Calculated properties

According to r²SCAN+rVV10, CuO7W2 (C2/c) has a crystal density of 7.92 g/cc and a cohesive energy (E_coh) of 6.10 eV atom⁻¹.

At the r²SCAN+rVV10 level, PaSn (Fm-3m) (without spin polarization) shows an E_form of -0.04 eV atom⁻¹.

At the r²SCAN level, LaO5TiY (P21/c) shows a crystal density of 5.14 g/cc and a cohesive energy (E_coh) of 7.07 eV atom⁻¹.

At the r²SCAN level, the (110) surface of Pd2PtCuHg2 (P4mm) shows a work function φ of 4.72 eV.

According to r²SCAN+rVV10, RuNF2 (P-1) has a theoretical band gap E_g of 0.92 eV.

In the lab, MnTe (F-43m) shows a bulk modulus of 37 GPa (film, from Brillouin-scattering elastic constants). According to r²SCAN, zinc-blende manganese monotelluride has an incompressibility of 40 GPa.

According to the RPA on the volume (on r²SCAN's orbitals), Co2HMnO6 (Cm) has a V_RPA of 8.42 Å³/atom.

According to r²SCAN+U, Mn3WO6 (R-3) has a magnetic moment per atom of 0.00 μB/atom.